[LDA] Ag2Cu2Al in I4mm, neutral antisite aluminum on the copper sublattice (AlCu) (13-fold site), 25 atoms per supercell: density of states within about 0.4 eV of the Fermi level = 0.259 states/eV per atom
[PBE] KAgCu6O4 in R-3m: hole mass (harmonic mean over directions) = 0.897 m_e
[LDA] graphite (carbon) in P63/mmc, free-standing 2D crystal, 3 ML (remark: doubtful): work function = 4.52 eV; vs experiment: C (graphene, P63/mmc): work function 4.5 eV (monolayer, UPS)
[HSE06+D3(BJ)] W3S4Se2 in Cm: theoretical smallest direct gap = 2.264 eV
[r2SCAN] (11-20) wurtzite magnesium oxide surface in P63mc, slab thickness = 8.3 Å: mean distance to the nearest neighbour = 1.929 Å, distance between the film's outermost nuclei = 6.516 Å, shortest distance between two atoms = 1.896 Å
[LDA] Cd6SeSTe4 in Cm (remark: doubtful: the gap is so narrow that the bands may be crossed or inverted): theoretical band gap = 0.09 eV
[PBEsol] calcium chromite spinel: electron effective mass = 1.01 electron masses
[PBE] CdHfO3 in Cm: formation energy = -2.47 eV per atom
[PBEsol] Si2CGe in P3m1, tin-for-germanium substitution (SnGe), substituted fraction x = 1/9: density of states within about 0.4 eV of the Fermi level = 0.277 states/eV per atom
[PBE] (010) ordered Hf0.5Ti0.5O2 surface in P21/m, slab thickness = 7.3 Å: mean distance to the nearest neighbour = 1.882 Å, distance between the film's outermost nuclei = 6.358 Å, shortest distance between two atoms = 1.803 Å
[MACE-MPA-0 (machine-learned potential)] InAlS3 in R32: bulk modulus = 83 GPa
[PBE] YInGa4Al2N8 in Pm: electron effective mass = 0.19 electron masses
[revPBE] iron (Fe) in Fm-3m, (110) face, slab thickness = 6.0 Å (remark: doubtful): density of states within about 0.2 eV of the Fermi level = 1.909 states/eV per atom
[PET-OMat-S+D3(BJ) (machine-learned potential)] ordered Bi2S1.5Te1.5 in P1, neutral sulfur vacancy (VS) (site 2 of 3), 30 atoms per supercell, pure elements as reference: formation energy = 2.37 eV
[PBE] Fe2PtPd in Pmmm: magnetic moment = 1.65 μB per atom
[r2SCAN+D3(BJ)] Sb2SeTe2 in R3m, sheet, 2 layers: mean distance to the nearest neighbour = 2.949 Å, height between the outermost atoms = 17.33 Å, mean spacing of the layers = 10.09 Å